First-principles data

NbSiC2 in P3m1 by SevenNet-l3i5 (machine-learned potential) -> enthalpy of formation 0.00 eV atom⁻¹
Zn2InAl3O8 in R-3m by GGA-PBEsol -> average electron effective mass 0.30 m0
AlF3 in Pm-3m, +1.5% biaxial strain in the (111) plane by PBE+D3(BJ) (remark: without LO-TO splitting) -> top zone-centre optical mode 624 1/cm
Ti2Mo2VN5 in I4mm by RPBE -> average volume per atom 9.9 Å3/atom
AlB2-type YB2 in P6/mmm, -0.75% uniaxial strain along [1-100] by PET-OMAD-S (machine-learned potential) -> average volume per atom 11.8 Å3/atom; vs experiment: unstrained YB2 (P6/mmm): volume = 12.12 Å³/atom (diffraction)
Ni3AuAl in P213 by GGA-PBE -> magnetic moment per atom 0.00 μB per atom
shandite Ni3Sn2S2, +3% (11-20) biaxial strain, out-of-plane dimension fixed by GGA-PBEsol -> ⟨dNN⟩ 2.331 Å, distance from sulfur to the closest atom in its first coordination shell 2.173 Å, longest S–X distance (X = first-shell neighbor) 2.179 Å
TiVSi4 in Amm2 by PET-MAD-S 1.6 (machine-learned potential) (remark: without LO-TO splitting) -> top zone-centre optical mode 475 1/cm
LaLuAl2O6 in I-42m, +2% (001) biaxial strain by HSE06@PBE -> calculated lowest direct bandgap 5.829 eV
ordered Mg0.5Zn0.5O in Cm, uniaxial [010] strain of -1.2% by GGA-PBEsol -> average volume per atom 11.8 Å3/atom
ordered PbSe0.5Te0.5 in P3m1 by DFT-LDA (remark: without LO-TO splitting) -> top zone-centre optical mode 125 1/cm
MgSnO2 in Imma, uniaxial [010] strain of -2.4% by HSE06@PBE -> calculated lowest direct bandgap 2.361 eV
MoRuSi in F-43m by GGA-PBEsol -> density ρ 7.852 g/cm³, ⟨dNN⟩ 2.491 Å, unit-cell parameter a 5.753 Å, average distance from the Ru site to its 8 nearest neighbors 2.491 Å
MoReS4, sheet, isotropic in-plane strain of +2% by r²SCAN+SOC -> calculated bandgap energy 0.00 eV
Ta2NbN3 in P-6 by r2SCAN meta-GGA -> calculated bandgap energy 0.00 eV
ordered SrHf0.5Zr0.5O3 in I4/m, +1.6% (001) biaxial strain by MACE-MPA-0 (machine-learned potential) -> strain energy per atom 6.157 meV atom⁻¹, half-trace of the in-plane stress tensor (compression negative) 4.263 GPa
Bi4P3Cl3 in C2/m, -0.75% (001) biaxial strain by PBE+D3(BJ) -> calculated bandgap energy 0.00 eV
TiZrS3Se in P3m1 by PBE+D3(BJ) -> enthalpy of formation -1.44 eV atom⁻¹
K2Sr8Si3S5 in Fmm2, P = 1.5 GPa by rSCAN (remark: doubtful: the average over energy may be far from the value at the Fermi level itself, and can even change the other way) -> DOS near EF (about ±0.4 eV) 0.461 states/eV per atom
MgZr2N3Cl in P4/mmm by AM05 -> enthalpy of formation -1.65 eV atom⁻¹
tantalum phosphide in I41md by GGA-PBEsol -> average volume per atom 15.5 Å3/atom
Hf2Nb2CN3 in R-3m by r2SCAN meta-GGA -> average volume per atom 11.3 Å3/atom
RuO2 in P42/mnm by GGA-PBEsol -> average volume per atom 10.3 Å3/atom; vs experiment: volume = 10.45 Å³/atom (diffraction)
boron nitride, sheet, isotropic in-plane strain of +0.75% by HSEsol -> calculated lowest direct bandgap 5.996 eV